According to DFT-r2SCAN, Al2O3: α-Al2O3 with 1 Mg and 2 H added, and 1 Al removed, in charge state +1, structure 8d55ca has a net change in energy since the start of -1.01 eV.
According to DFT-r2SCAN, neutral V_O in Bi₂MnO₆ in P312, no. 149 has a change in total cell magnetization due to one vacancy of 0.00 μB.
At the DFT-PBE level, the B2 VTc(210) surface shows an E_surf of 3.26 J m⁻².
At the r2SCAN+rVV10 level, the NaOH(010) surface in Cmc2₁, no. 36 shows an E_vac − E_VBM (slab's XC functional) of 4.18 eV and an electron affinity calculated with the slab's functional of -0.10 eV.
According to DFT-r2SCAN, ZnAl in P6₃/mmc, no. 194 has a formation energy of 0.02 eV per atom.
At the DFT-r2SCAN level, LaTi₃PbBi₃ in Fmmm, no. 69 shows a density ρ of 9.39 g/cm3, a decomposition energy (negative if stable) of 20 meV per atom, a cohesion energy of 3.93 eV per atom and a D(EF) of 0.55 per eV per atom.
According to DFT-r2SCAN, Cs₂KAlO₃ in C2/m, no. 12 has an average volume per atom of 20.8 Å3/atom.
At the r2SCAN+rVV10 level, Tl3AsO4 in P63 shows a formation energy of -1.20 eV per atom.
At the RPBE level, the MgCr₂Te₃(101̄0) surface in P6₃/mmc, no. 194 shows a H adsorption energy (RPBE) of -0.12 eV, a RPBE Ead(CO) of -0.34 eV and an energy of adsorption of H minus that of CO using the Hammer–Hansen–Nørskov revised PBE (RPBE) functional of 0.22 eV.
According to vdW-DF3-opt2, Bi(IO3)2Br in C2 has a magnetization M of 0.00 μB per atom.
At the r2SCAN+rVV10 level, CaAl₄O₇ in C2/c, no. 15 shows an average volume per atom of 12.3 Å3/atom. As measured, it has a volume of 12.43 Å³/atom (diffraction).
At the HSE06+D3 level, ZnThN₂ in R3̄m, no. 166 shows a theoretical minimum vertical gap between the valence and conduction bands of 3.08 eV, a density ρ of 7.62 g/cm3 and a decomposition energy (negative if stable) of 64 meV per atom.
According to HSE (25% exact exchange in Si, 33% in Ge) defect energies with mass action, 1200 °C-grown Si with 10^19.5/cm³ B doping (remark: an upper limit) has a log10 of the compensating charge density in cm⁻³ of 12.
At the DFT-r2SCAN level, Ag₂Cu₂O₃ in I4₁/amd, no. 141 shows a formation energy of -0.51 eV per atom.
According to DFT-r2SCAN, perovskite GdGaO₃ has a formation energy of -2.94 eV per atom.
At the DFT-r2SCAN level, Hᵢ in alpha-MoSi₂ in I4/mmm, no. 139 shows an Eb of one added H atom of -1.50 eV, a partial atomic volume of a single added H atom of 3.4 Å3 and a total magnetic moment of the cell with one extra H atom relative to the pristine cell of 0.00 μB.
According to DFT-HSE06, layered perovskite Sr₂TiO₄ has a theoretical minimum vertical gap between the valence and conduction bands of 3.71 eV.
At the DFT-r2SCAN level, CeRu₂C₂ in Fddd, no. 70 shows a formation energy of -0.19 eV per atom.
At the DFT-HSE06 level, Ag₂PbO₂ in C2/c, no. 15 shows a theoretical minimum vertical gap between the valence and conduction bands of 2.51 eV.
At the r2SCAN+rVV10 level, PbB₂TeO₆ in R3̄, no. 148 shows a DOS effective mass of electrons mde of 2.14 m₀, an electron effective mass in the lightest direction of 0.74 m₀, a heaviest principal electron mass of 1.79 m₀, an energy separation to the next conduction band at the CBM of 0.82 eV, a DOS effective mass md* for holes of 0.85 m₀ and a mh* along the lightest direction of 0.59 m₀.
According to DFT-r2SCAN, W2MoC3 in P63/mmc has a density ρ of 13.24 g/cm3, a decomposition energy (negative if stable) of 85 meV per atom, a cohesion energy of 7.49 eV per atom and a D(EF) of 0.24 per eV per atom.
According to r2SCAN+D4, YBiO₂Cl₂ in P4/nmm, no. 129 has an average volume per atom of 17.7 Å3/atom.
According to our DFT code (PBEsol), BN: monolayer hexagonal BN with 2 B and 2 O added, and 1 N removed, structure 2c36cf has a net change in energy since the start of 1.38 eV.
At the DFT-r2SCAN level, CsNaPd₄As₄ in C2/m, no. 12 shows an average volume per atom of 23.5 Å3/atom.
According to VASP (HSE06 single points, Freysoldt), lone Ti in HfO2 at Δμ(O) = −4 eV has a first-electron thermal trap depth below the CBM of 1.90 eV, a vertical trap depth of the first electron of 2.69 eV and an Eb of 0.000 eV.
At the the study of a defect (r2SCAN, against HSE06's band edges) level, Hᵢ in Cu₂RhIrO₄ in R3̄m, no. 166 shows a formation energy of the defect with the Fermi level at mid-gap, under growth conditions that favour it of 1.63 eV and a formation energy of H_i⁺ at the VBM of 1.02 eV.
At the DFT-r2SCAN level, lanarkite-type Pb₂O(SeO₄) shows a theoretical electronic band gap of 2.91 eV.
According to HSE06 defect energies in mass action, the 4H polytype of SiC containing 10^19.45 B dopant atoms/cm³ after growth at 2200 °C in a 10^−1 bar hydrogen ambient with anion share 1 (remark: hydrogen from H2 or its compound with the anion, whichever gives it the lower chemical potential) has a log10 of the hole concentration in cm⁻³ of 18.04, a log10 of the compensating charge density in cm⁻³ of 16.61 and a supersaturation Δμ of -0.0328 eV.
According to DFT-PBE, TiPt₃ in I4/mmm, no. 139 has an average volume per atom of 15.4 Å3/atom. Experiment gives TiPt3 (P-3m1) a volume of 14.61 Å³/atom (diffraction).
According to DFT-HSE06, AgZn₂AlS₄ in I4̄2m, no. 121 has a theoretical electronic band gap of 3.04 eV.
According to r2SCAN+rVV10, the (001) surface of Li8HgCd3Cl16 in Pm has an E_surf of 0.33 J m⁻².
At the DFT-r2SCAN level, Pt₂ZnAl in Fm3̄m, no. 225 shows an average volume per atom of 14.3 Å3/atom.